Simulation summary

Crystal & Space group & System & Functional & Calculated electronic band gap [eV] & experiment \\
\hline
ScInCu₂O₄ & P3̄m1 & - & hybrid DFT (HSE06) & 2.11 & - \\
ordered In₀.₅Ga₀.₅AlSeS₂ & Pm & - & hybrid DFT (HSE06) & 1.77 & - \\
Fe6CoNiB8 & Pm & - & r2SCAN+rVV10 & 0.00 & - \\
TiMoTe4 & C2/m & sheet, 2 layers & rev-vdW-DF2 & 0.00 & - \\
orthorhombic GeS & Pnma & sheet, 3 layers & HSE06@PBE & 2.02 & GeS (Pnma): band gap = 1.6 eV (nanostructure, 60 layers, absorption edge) \\
ordered Sb₂Se₀.₅S₀.₅Te₂ & Pm & 2D slab, 1L nanosheet & hybrid DFT (HSE06) & 1.16 & - \\
arsenic trisulfide (As₂S₃) & P1̄ & 2D slab, 2-layer stack & HSE06@PBE & 2.82 & bulk As2S3 (amorphous): optical gap = 2.27 eV \\
SnGeSSe & Pmc21 & sheet, 1 layer & HSE06@PBE & 1.56 & - \\
TaMo2SnSe4S4 & P3m1 & - & PBE+D3(BJ) & 0.00 & - \\
GaAl2PAs2 & P3m1 & (11-20) surface, 5.9 Å film & PBE+D3(BJ) & 0.32 & - \\
GaIn₂SbAs₂ & P3m1 & - & PW91 & 0.00 & - \\
cubic boron phosphide & - & - & PBE0 & 2.68 & band gap = 2.1 eV \\
AlInCdO₄ & R3m & (112̄0) slab, 6.7 Å thin film & hybrid DFT (HSE06) & 2.62 & - \\
ordered SrTe₀.₅S₀.₅ & P4/mmm & - & r2SCAN0 & 3.63 & - \\
Li2NbBiO6 & R-3 & (11-20) surface, 5.2 Å film & HSE06@PBE & 2.70 & - \\
ordered Sn₀.₃₇₅Ge₀.₆₂₅ & R3 & - & DFT (LDA) & 0.00 & - \\